Within r²SCAN+D4, Hg2AsCl in P2/m is found to have a magnetic moment per atom of 0.00 Bohr magnetons per atom. Within r2SCAN, Tl2ZnSe2S2 in C2 is found to have a largest principal effective mass of holes of 2.26 m0, a DOS effective mass md* for holes of 0.57 m0, a VB1–VB2 splitting at the VBM of 0.27 eV and a closest approach in energy of the top valence band to the next lower band around the VBM of 0.19 eV. monoclinic LaAs2 in Cc (start: r²SCAN) was studied in GW (G0W0 from r²SCAN), where its calculated VBM–CBM gap equals 1.10 eV. Experimentally, CuI (F-43m) has a volume of 27.74 Å³/atom (diffraction). rhombohedral CuI in R-3m was studied in rev-vdW-DF2, where its volume equals 26.5 A^3/atom. Within DD-r²SCANH with spin-orbit coupling, SrCaO2 in R-3m is found to have a calculated VBM–CBM gap of 6.27 eV. Within Boltzmann equation in r²SCAN+rVV10, orthorhombic SiTe in Cmc21 is found to have an average lattice thermal conductivity at 300 K from the Boltzmann transport equation with r2SCAN of 9.56 W/(m K), a lattice thermal conductivity along the least conductive direction at 300 K (BTE, r2SCAN) of 1.58 W/(m K), an off-diagonal fraction κOD/κL at 300 K (BTE, r2SCAN) of 0.0 %, a mean relative phonon linewidth at 300 K (dispersion-corrected r2SCAN) of 0.8 % and a maximum-to-minimum directional phonon thermal conductivity ratio at 300 K from vdW-corrected r²SCAN of 8.8. Within r2SCAN, orthorhombic RaGa2S4 in Cccm is found to have a volume of 27.4 A^3/atom. Y3CdC in Pm-3m was studied in r²SCAN+rVV10, for the best-conducting or the mean polarisation, where its lowest plasmon energy for the most conductive or the average polarisation equals 10.22 eV.